Calculated properties

Compound & Symmetry & Theory & r²SCAN energy gap without spin-orbit interaction [eV] & measured \\
\hline
Cs$_{3}$Na$_{3}$PbBr$_{8}$ & R$\bar{3}$m & r2SCAN & 3.97 & - \\
Cs$_{2}$AsTe$_{3}$ & P2$_{1}$/c & r2SCAN & 1.04 & - \\
C$_{2}$H$_{12}$B$_{2}$N$_{2}$ & P2$_{1}$/c & r2SCAN & 6.68 & - \\
ordered K$_{0.5}$Na$_{0.5}$TlI$_{2}$ & P2/m & r2SCAN & 3.18 & - \\
scandium aluminum selenide (ScAlSe3) & Ama2 & r2SCAN & 1.84 & - \\
CdSb$_{2}$O$_{6}$ & P$\bar{3}$1m & r2SCAN & 2.42 & optical gap 3.48 eV (at an unstated temperature, from a diffuse-reflectance Tauc plot, on a powder) \\
NaCaScCl$_{6}$ & P$\bar{3}$1c & r2SCAN & 4.35 & - \\
K$_{2}$CaYbBi$_{2}$ & P$\bar{4}$m2 & r2SCAN & 0.18 & - \\
Sr2IrNbO6 & Fm-3m & r2SCAN & 1.88 & - \\
zinc metaborate & C2/c & r2SCAN & 5.19 & - \\
Fr3Mg2F7 & I4/mmm & r2SCAN & 6.56 & - \\
CdAl$_{2}$SeS$_{3}$ & P1 & r2SCAN & 3.06 & - \\
Si3Cl8 & F-43c & r2SCAN & 5.18 & - \\
CuCd2GaTe4 & I-42m & r2SCAN & 0.82 & - \\
CsTl$_{3}$(SeO$_{3}$)$_{2}$ & P$\bar{3}$ & r2SCAN & 3.21 & - \\
FrAcO$_{2}$ & P6$_{3}$/mmc & r2SCAN & 3.01 & - \\
Tl$_{2}$PbHgCl$_{6}$ & R3 & r2SCAN & 2.17 & - \\
Tl$_{4}$Nb$_{2}$O$_{7}$ & P$\bar{3}$m1 & r2SCAN & 2.67 & - \\
C$_{6}$H$_{10}$Cl$_{2}$N$_{2}$ & P$\bar{1}$ & r2SCAN & 3.17 & - \\
SrCaAgBi & F-43m & r2SCAN & 0.09 & - \\
C12H14N2O8S2 & P21/c & r2SCAN & 3.41 & - \\
TlScGa$_{2}$Br$_{6}$ & R3 & r2SCAN & 2.28 & - \\
K$_{3}$O(NO$_{2}$) & I4cm & r2SCAN & 0.32 & - \\
C$_{18}$H$_{30}$Br$_{2}$N$_{6}$O$_{8}$ & P$\bar{1}$ & r2SCAN & 2.11 & - \\